Calculated properties

formula, symmetry, lab value, theory, remark, result
SnAu2K2S4, P-1, -, BEEF-vdW, -, lattice constant a 7.521 Å; lattice constant b 8.513 Å; lattice constant c 9.510 Å; cell angle α 71.31 degrees; cell angle β 82.02 degrees; cell angle γ 67.80 degrees
zincblende cadmium(II) telluride, -, "a = 6.48 Å (zincblende, 300 K)", vdW-DF3-opt2, -, lattice constant a 6.542 Å
α-tungsten(VI) chloride, -, "a = 6.088, c = 16.68 Å (α)", PBE0, -, lattice constant a 6.843 Å; lattice constant c 18.284 Å
V2GeC, P63/mmc, "a = 2.999, c = 12.242 Å (293 K, powder XRD)", PBE, -, lattice constant a 3.003 Å; lattice constant c 12.213 Å
monoclinic europium orthophosphate, -, "b = 6.864 Å (powder X-ray diffraction, on the paper's own axes)", PBE+D3, -, lattice constant a 6.394 Å; lattice constant b 6.941 Å; lattice constant c 8.086 Å; cell angle β 126.23 degrees
half-Heusler titanium cobalt antimonide, -, "a = 5.883 Å (C1b half-Heusler, X-ray powder diffraction)", BLYP, -, lattice constant a 5.979 Å
wolframite-type MnMoO4, P2/c, -, r²SCAN, -, lattice constant a 4.738 Å; lattice constant b 5.726 Å; lattice constant c 4.943 Å; cell angle β 90.55 degrees
La3Si2, P4/mbm, "a = 7.87, c = 4.5 Å", vdW-DF3-opt2, -, lattice constant a 7.874 Å; lattice constant c 4.396 Å
Pb2V2O5(SeO3)2, P-1, -, AM05, -, lattice constant a 6.877 Å; lattice constant b 7.204 Å; lattice constant c 9.910 Å; cell angle α 97.16 degrees; cell angle β 93.33 degrees; cell angle γ 95.50 degrees
Tm2S3, Ia-3, "a = 12.449 Å (θ, Mn2O3 type)", r2SCAN+D4, -, lattice constant a 12.452 Å
AgBiP2S6, P-1, "a = 6.383, b = 7.144, c = 9.537 Å (single crystal, 298 K, single-crystal X-ray diffraction, on the paper's own axes)", HSE06, it relaxed far from the starting structure, lattice constant a 6.469 Å; lattice constant b 7.575 Å; lattice constant c 9.984 Å; cell angle α 96.05 degrees; cell angle β 89.43 degrees; cell angle γ 96.98 degrees
zinc-blende BP, F-43m, "a = 4.538 Å (zincblende, 298 K)", optB86b-vdW, -, lattice constant a 4.545 Å
cubic spinel cadmium dichromium tetraoxide, -, "a = 8.596 Å (cubic spinel, powder, 300 K, X-ray diffraction)", revTPSS, -, lattice constant a 8.625 Å
Mn15Si26, I-42d, "a = 5.531, c = 65.311 Å (tetragonal)", BEEF-vdW, -, lattice constant a 5.485 Å; lattice constant c 64.946 Å
tetragonal trinickel phosphide, -, "a = 8.955, c = 4.387 Å (powder X-ray diffraction)", HSEsol, -, lattice constant a 8.886 Å; lattice constant c 4.243 Å
thorium monosulphide (ThS), Fm-3m, a = 5.68 Å (rock-salt), PBE, -, lattice constant a 5.718 Å
columbite calcium metaniobate, -, "a = 14.94, b = 5.73, c = 5.22 Å (single crystal, single-crystal X-ray photographs, on the paper's own axes)", HSE06+D3, -, lattice constant a 14.882 Å; lattice constant b 5.693 Å; lattice constant c 5.172 Å
L10 HgPt, -, "a = 2.971, c = 3.825 Å (diffraction)", PBE0, -, lattice constant a 3.005 Å; lattice constant c 3.888 Å
orthorhombic caesium lead bromide, Pnma, "a = 8.206, b = 8.258, c = 11.757 Å (orthorhombic perovskite, 300 K, Pbnm setting, powder XRD, on the paper's own axes)", HSE06+D3, -, lattice constant a 8.362 Å; lattice constant b 11.672 Å; lattice constant c 7.901 Å
hexagonal gallium monosulfide, -, a = 3.587 Å (GaS type), r2SCAN+D3, -, lattice constant a 3.578 Å; lattice constant c 15.553 Å
VMgLiO4, Cmcm, "a = 5.628, b = 8.612, c = 6.238 Å (293 K, diffraction, on the paper's own axes)", HSEsol, -, lattice constant a 5.578 Å; lattice constant b 8.504 Å; lattice constant c 6.173 Å
chromous fluoride (CrF2), P2_1/c, "a = 3.513, b = 4.713, c = 5.565 Å (293 K, powder XRD, on the paper's own axes)", optB86b-vdW, -, lattice constant a 3.587 Å; lattice constant b 4.668 Å; lattice constant c 5.506 Å; cell angle β 121.05 degrees
Hg7InS6Cl5, P-1, -, PBEsol, -, lattice constant a 7.382 Å; lattice constant b 10.523 Å; lattice constant c 13.733 Å; cell angle α 109.34 degrees; cell angle β 105.23 degrees; cell angle γ 93.26 degrees
cubic Laves phase Fe2Gd, -, "a = 7.39 Å (MgCu2 type (C15), X-ray diffraction)", r2SCANh, -, lattice constant a 7.485 Å